DFT results

- scheelite-type YAsO4 (I41/a): PET-OMAD-S (machine-learned potential) (remark: without LO-TO splitting) highest phonon wavenumber at q = 0 (without LO–TO splitting) 787 cm^-1; vs expt.: YAsO4 (I41/amd): highest zone-centre phonon 888 cm⁻¹ (powder, Raman)
- W2GeSiO8 (C2/m): SevenNet-0 (machine-learned potential) (remark: without LO-TO splitting) highest phonon wavenumber at q = 0 (without LO–TO splitting) 784 cm^-1
- Na2Li3F5 (I4/mmm): GGA-PBEsol (remark: without LO-TO splitting) highest phonon wavenumber at q = 0 (without LO–TO splitting) 603 cm^-1
- PbCdS2O6 (Pm): MACE-MPA-0 (machine-learned potential) (remark: without LO-TO splitting) highest phonon wavenumber at q = 0 (without LO–TO splitting) 897 cm^-1
- InAl2 (P-3m1): PET-OMAD-S (machine-learned potential) (remark: without LO-TO splitting) highest phonon wavenumber at q = 0 (without LO–TO splitting) 323 cm^-1
- Ti2GeO6 (C2): PBE+U (remark: without LO-TO splitting) highest phonon wavenumber at q = 0 (without LO–TO splitting) 898 cm^-1
- MgIn (Pm-3m): WC (remark: without LO-TO splitting) highest phonon wavenumber at q = 0 (without LO–TO splitting) 173 cm^-1
- Na7AgB4O10 (P1): MACE-MPA-0 (machine-learned potential) (remark: without LO-TO splitting) highest phonon wavenumber at q = 0 (without LO–TO splitting) 1299 cm^-1